LiMgVO₄ (space group Cmcm) by HSE06 → theoretical band gap 5.1 eV; vs experiment: band gap 3.43 eV (powder, UV-Vis diffuse reflectance)
double perovskite bismuth iron chromium oxide by r2SCAN+U → largest atomic moment 3.93 μB, magnetisation 0.19 T, lead of parallel spins over the best other order -29 meV per magnetic atom
SnN₂O₆ (space group P2₁) by r2SCAN+rVV10 → density 3.49 g/cm³, energy above competing phases 62 meV/atom, cohesive energy 4.09 eV/atom
TiSnO2 (space group P21/m) by r2SCAN+U+rVV10 → volume 15 Å³/atom
MnMoO4 (space group Pnma) by HSE06 → largest atomic moment 4.18 μB, magnetisation 0.00 T, lead of parallel spins over the best other order -11 meV per magnetic atom
ScV2Ge (space group Cmcm) by PET-OMat, harmonic, on a structure that the potential relaxed and DFT didn't → lowest optical phonon at Γ (negative if imaginary) by a learned potential 74 cm⁻¹, highest phonon at Γ without the LO shift by a learned potential 290 cm⁻¹, lowest phonon among the waves that double the cell (negative if imaginary) by a learned potential 43 cm⁻¹, most imaginary phonon (negative, or 0 if there is none) by a learned potential 0 cm⁻¹, top of the phonon spectrum by a learned potential 295 cm⁻¹, mean phonon frequency by a learned potential 193 cm⁻¹
NbVO₅ (space group Cc) by r2SCAN → shear modulus 64 GPa, Young's modulus 162 GPa
Ti₂RuO₅ (space group Cc) by r2SCAN+U → theoretical least direct gap 1.37 eV